We ran r2SCAN meta-GGA on Co5Al4Ge (P4/mmm) (+1% uniaxial strain along [001], other dimensions held) and found that its electronic DOS in a window of about ±0.2 eV centered on the Fermi energy is 0.334 states/eV per atom, its spin polarization around the Fermi energy is 30.51 %, its maximum local spin moment is 0.764 μ_B, its strain-induced change in total energy is 1.138 meV atom⁻¹ and its uniaxial stress (tension positive) is 3.083 GPa.
When Ca1 O3 Sr2 (P-3m1) is calculated with WC, the effective mass of electrons is 0.53 m₀.
We ran B1WC on In1 Li1 P1 (P-3m1) and found that its calculated min. direct gap is 1.474 eV.
When Al1 Mo2 W1 (P4_2/mmc) is calculated with PBEsol+DMFT, the calculated band-gap energy is 0.00 eV.
When Al3 Ga1 In1 N5 (R3m) is calculated with DFT (PBEsol), the bulk modulus is 181 GPa.
We ran DFT (PBEsol) on As1 Se1 Tl1 Zn1 (R3m) and found that its bulk modulus is 52 GPa.
We ran PBEsol+DMFT on Mo1 Pt1 Rh1 W1 (Pmmm) and found that its largest long-lived d-shell local moment in the paramagnetic state is 0.167 μ_B, its highest instantaneous on-site magnetic moment of the d electrons is 1.755 μ_B and its ratio of the quasiparticle effective mass to the band mass is 1.099.
When Cd3 N2 (P-3m1) is calculated with r2SCAN+D3(BJ), the electronic DOS in a window of about ±0.2 eV centered on the Fermi energy is 0.085 states/eV per atom.
When Al3 Cl4 O4 V1 (Fmm2) is calculated with HSE06+D3(BJ), the net spin moment is 0.17 μB per atom.
We ran DFT (PBEsol) on Li3 Lu2 Pb3 Pt3 Sc1 (Imm2) (remark: without LO-TO splitting) and found that its ω_max(Γ) is 346 cm^-1.
When WRu (Pm-3m) is calculated with r2SCAN meta-GGA, the electronic DOS in a window of about ±0.2 eV centered on the Fermi energy is 1.102 states/eV per atom, the average Fermi velocity is 4.870 10⁵ m/s, the spin polarization around the Fermi energy is 32.68 % and the maximum local spin moment is 0.756 μ_B.
We ran SevenNet-l3i5 (machine-learned potential) on Ge2 Pb1 Si2 (R3m) (using the SnGe2Si2 cell parameters) and found that its min. optical phonon freq. at Γ (imag. as negative) is 25.87 cm^-1.
When B2 NiAl (Pm-3m) (+1% uniaxial strain parallel to [110]) is calculated with mBEEF, the mean atomic volume is 11.7 Å³ per atom. Measurements on unstrained NiAl (Pm-3m) find a volume of 11.96 Å³/atom (diffraction).
We ran DFT (PBEsol) on Ag1 O4 P1 Sr1 (I-4) and found that its enthalpy of formation is -2.15 eV/atom.
We ran MS-PBEl on Al5 Cu1 Ru4 (P4/mmm) (remark: doubtful: it includes the strain energy of another functional's geometry) and found that its enthalpy of formation is -0.66 eV/atom.
When BaPt2Cu4 (I4/mmm) is calculated with mBEEF, the electronic DOS in a window of about ±0.2 eV centered on the Fermi energy is 0.375 states/eV per atom.
We ran r2SCAN+D4 on Mg1 O1 (P3m1) (+3.6% [1-100]/[11-20] shear strain) and found that its mean electronic dielectric constant ε_∞ is 2.833 and its long-wavelength index of refraction (isotropic average) is 1.683. In experiments on unstrained Mg1 O1 (Fm-3m), the refractive index is 1.7 (infrared material). In experiments on unstrained Mg1 O1 (NaCl type, Fm-3m), the electronic permittivity is 2.95 (infrared reflectivity oscillator fit).
We ran DFT (PBEsol) on Zn2CdTe3 (Cmc21) (remark: without LO-TO splitting) and found that its ω_max(Γ) is 183 cm^-1.
We ran SevenNet-l3i5 (machine-learned potential) on CdIn2GeSbAs3 (Cm) (-1.5% uniaxial strain along [010]) and found that its mean atomic volume is 29.5 Å³ per atom.
When Ga1 In1 Li2 Se4 (I-4) is calculated with DFT (PBEsol), the mean atomic volume is 24.4 Å³ per atom.
When Ag5 Au3 V2 (Amm2) is calculated with DFT (PBEsol) (remark: doubtful: two programs disagree under PBEsol), the maximum local spin moment is 1.452 μ_B and the formation energy referenced to the I4/mmm phases of VAu4 and VAg4 is -15.07 meV atom⁻¹.
We ran DFT (PBEsol) on Br4 I2 K2 Te1 (I4/m) (using the Rb2TeBr4I2 cell parameters) and found that its min. optical phonon freq. at Γ (imag. as negative) is 15.58 cm^-1, its mean electronic dielectric constant ε_∞ is 4.421, its long-wavelength index of refraction (isotropic average) is 2.103 and its double refraction (n_e − n_o) is 0.190.
We ran r2SCAN meta-GGA on Mo1 N2 (P6_3/mmc) and found that its cell length a is 2.915 Å, its length of lattice vector c is 7.725 Å, its volumetric mass density is 7.240 g cm⁻³, its average nearest-neighbor distance is 1.618 Å, its shortest bond length from Mo to its first coordination sphere is 2.091 Å and its longest Mo–X distance (X = first-shell neighbor) is 2.091 Å.
When Hf3MoRu2 (P4/mmm) is calculated with r2SCAN meta-GGA, the enthalpy of formation is -0.56 eV/atom.
We ran MACE-MPA-0+D3(BJ) (machine-learned potential) on Cl6 Hg1 Pt1 (C2/m) (-3% uniaxial strain parallel to [001]) and found that its strain-induced change in total energy is 1.880 meV atom⁻¹ and its uniaxial stress (tension positive) is -0.823 GPa.
When RuCu3 (P-6m2) is calculated with MACE-MPA-0 (machine-learned potential), the mean atomic volume is 12.6 Å³ per atom.
When TaAlCu4 (F-43m) is calculated with DFT (PBEsol), the bulk modulus is 175 GPa.
We ran DFT (PBEsol) on Al4 Au3 Ca2 Pt3 (Cmmm) and found that its θ_D from the mean sound velocity is 299.2 K.
When Cs4 Li2 Na2 Se3 Te1 (Fmm2) is calculated with optB88-vdW, the effective mass of electrons is 0.24 m₀.
We ran DFT (PBEsol) on Ag1 Au1 Zr10 (C2/m) and found that its volumetric mass density is 8.021 g cm⁻³, its average nearest-neighbor distance is 2.963 Å, its cell length a is 9.484 Å, its b is 7.409 Å, its length of lattice vector c is 7.553 Å and its interaxial angle β in the conventional cell is 108.3 deg.
When ordered BaGa0.5Al3.5 (P-4m2) is calculated with revTPSS, the enthalpy of formation is -0.26 eV/atom.
When C2 Hg1 N2 (I-42d) (P = 1.5 GPa) is calculated with optPBE-vdW, the mean atomic volume is 19.2 Å³ per atom. As measured, C2 Hg1 N2 (I-42d) at ambient pressure has a volume of 20.64 Å³/atom (diffraction).